When SrLiCu$_{2}$ [R$\bar{3}$m] is calculated with GGA-PBEsol, the bulk modulus is 39 GPa. When AlPSnS [P3m1] is calculated with HSE06+D3, the calculated band gap is 1.6 eV. When Ti$_{4}$Pt$_{4}$Ge$_{3}$Si [Amm2] is calculated with PET-OMAD-S (machine-learned potential), the volume is 17 Å³/atom. In experiments on LaNbO4 (C2/c), the optical gap is 4.35 eV (from a fit that allows for excitons, at an unstated temperature, by diffuse reflectance, on a powder). When LaNbO$_{4}$ [C2/m] is calculated with DD-PBE0, the calculated smallest direct gap is 5.829 eV.